Calculated properties

With r2SCAN, we obtain for tetragonal Sm2LuV3O12 (I41/a, no. 88) a mean atomic volume of 12.0 Å^3/atom. Calculations on ThCr2Si2-type LaIr2Si2 with r2SCAN yield a mean atomic volume of 17.7 Å^3/atom. As measured, LaIr2Si2 (I4/mmm) has a volume of 17.18 Å³/atom (diffraction). Calculations on CeS2 (Fm-3m) with r2SCAN yield a mean atomic volume of 23.5 Å^3/atom. In the lab, CeS2 (Pnma) shows a volume of 22.42 Å³/atom (diffraction). Calculations on rhombohedral Rb2Sr(TeO3)2 (R-3m, no. 166) with r2SCAN yield a mean atomic volume of 20.6 Å^3/atom. With r2SCAN+rVV10, we obtain for tetragonal InAlF4 (P4/mmm, no. 123) a mean atomic volume of 13.7 Å^3/atom. Calculations on merenskyite (PdTe2) with vdW-DF-cx yield a mean atomic volume of 24.1 Å^3/atom. In experiments on it, the volume is 23.90 Å³/atom (113 K, diffraction). Calculations on hexagonal NaGeAs (P63mc, no. 186) with r2SCAN yield a mean atomic volume of 23.4 Å^3/atom. With r2SCAN+rVV10, we obtain for monoclinic Cs2KSc3Zr2S10 (Cm, no. 8) a mean atomic volume of 27.0 Å^3/atom. With r2SCAN+rVV10, we obtain for tetragonal ZnIn2Te4 (I-42m, no. 121) a mean atomic volume of 33.6 Å^3/atom. With HSE06+D3, we obtain for monoclinic HgHSO4 (P21/c, no. 14) a mean atomic volume of 14.3 Å^3/atom. With r2SCAN, we obtain for monoclinic Rb2PbGeBr6 (Pc, no. 7) a mean atomic volume of 37.1 Å^3/atom. With PBEsol, we obtain for orthorhombic GaAl4 (Cmcm, no. 63) a mean atomic volume of 16.5 Å^3/atom.